Calculated properties

Ga2Zn2Au (space group Ccc2) | GGA-PBE | calculated VBM–CBM gap: 0.0 eV
ZnCdMgO3 (space group Cm) | GGA-PBEsol | average volume per atom: 13 Å3/atom
Al5Cu (space group P-3m1), -4.5% strain along [0001], no Poisson relaxation | r²SCAN (remark: without LO-TO splitting) | ω_max(Γ): 392 cm⁻¹
Fe3Au (space group Pm-3m) | LDA | net magnetic moment μ: 1.8 μB/atom
InHgPt (space group P3m1) | CHGNet 0.3.0 (machine-learned potential) | average volume per atom: 23 Å3/atom
RbK2MnF7 (space group P4/mbm) | r²SCAN | largest on-site spin moment: 2.820 μB
AgGeF6 (space group P-1) | SevenNet-l3i5 (machine-learned potential) | lowest optical phonon frequency at Γ (imaginary shown as negative): 82.82 cm⁻¹
1T-HfS2 (space group P-3m1) | GW (G₀W₀@LDA) | calculated VBM–CBM gap: 1.8 eV; vs observed: band gap 2.01 eV (CdI2-type layered hexagonal, single crystal, 300 K, optical absorption)
Nb3InN4 (space group Pm-3m) | WC | D(E) averaged from about 0.2 eV below to about 0.2 eV above E_F: 0.550 states/eV per atom
AgZr3 (space group Pm-3m), (001) plane strained biaxially by -1.5%, remaining dimensions unchanged | GGA-PBEsol (remark: without LO-TO splitting) | ω_max(Γ): 208 cm⁻¹
In4ZnCdO8 (space group F-43m) | MACE-MPA-0 (machine-learned potential) | lowest optical phonon frequency at Γ (imaginary shown as negative): 76.34 cm⁻¹
PdPtNb2Si2 (space group Pmn2_1), (001)-plane biaxial strain: +1% | GGA-PBEsol | cell length a: 3.822 Å | b: 6.462 Å | length of lattice vector c: 7.316 Å | mass per unit volume: 9.990 g/cm³ | mean NN distance: 2.483 Å | smallest first-neighbour distance of niobium: 2.655 Å